Computed values

H5NBr2 in Imm2, at 6 GPa by PET-OMAD-S+D3(BJ) (machine-learned potential) → volume 11.8 A^3/atom
Ti-Cu-Ru-Rh compound Ti8CuRuRh2 in I4/mmm by PET-MAD-S 1.6 (machine-learned potential) → volume 15.2 A^3/atom
Y-Ru-Ni compound Y2RuNi in P4/mmm by HSE12 → volume 19.3 A^3/atom
Mg-Sc-Zr compound MgScZr2 in P4mm by DFT (PBEsol) → volume 22.4 A^3/atom
tantalum ruthenium germanide TaRu3Ge2 in P4/mmm, +0.8% uniaxial strain along [001] by PET-OMat-S (machine-learned potential) → volume 14.7 A^3/atom
In2LiSbTe2 in I-4m2, +1.5% biaxial strain in the (110) plane by PET-OMAD-S (machine-learned potential) → volume 33.6 A^3/atom
Cd3Ca2Se4Te in Cm by DFT (r2SCAN) → volume 25.5 A^3/atom
AlInPAs in R3m, +1% biaxial strain in the (0001) plane by PBEsol+D3(BJ) → volume 23.8 A^3/atom
chalcopyrite MgSiAs2 by PBEsol+D3(BJ) → volume 22.7 A^3/atom
ScNi4Au in F-43m, +1.2% uniaxial strain along [111] by r2SCAN+SOC → volume 12.9 A^3/atom
ZrVAg in P4/nmm, at 7.5 GPa by PET-OMat-S (machine-learned potential) → volume 17.0 A^3/atom
NaMgSb in P4/nmm by DFT (LDA) → volume 25.8 A^3/atom [observed: volume 27.57 Å³/atom (diffraction)]
cobalt silicide CoSi in Immm by hybrid DFT (HSE06) → volume 11.1 A^3/atom
Ru-Cu-Sn compound RuCuSn in P4/nmm by DFT (r2SCAN) → volume 15.3 A^3/atom
Be2SnGeBi2As2 in C2 by DFT (r2SCAN) → volume 25.1 A^3/atom
K2CaCdBi2 in P-4m2 by hybrid DFT (HSE06) → volume 36.8 A^3/atom
BeO in P42/mnm by r2SCAN+D3(BJ) → volume 7.0 A^3/atom [observed: volume 6.97 Å³/atom (diffraction)]
Sr-Hg-Ga compound SrHg3Ga in I4mm, +1.5% uniaxial strain along [100] by SG4 → volume 24.8 A^3/atom
lanthanum scandium arsenide LaScAs in P4/nmm by hybrid DFT (HSE06) → volume 25.0 A^3/atom
Pd-Ag-Zn compound Pd2AgZn in Fm-3m, at 16 GPa by SCAN+rVV10 → volume 13.6 A^3/atom
Na2LiAs9 in C2/m by DFT (r2SCAN) → volume 23.0 A^3/atom
Ba-Pd-Ga compound BaPd3Ga2 in P6/mmm by hybrid DFT (HSE06) → volume 19.4 A^3/atom
NiAs-type NbS in P6_3/mmc, -2% uniaxial strain along [1-100] by DFT (PBEsol) → volume 15.0 A^3/atom [observed: unstrained NbS (P63/mmc): volume 15.42 Å³/atom (diffraction)]
C54 Al2Ru, -2% biaxial strain in the (001) plane by rSCAN → volume 13.3 A^3/atom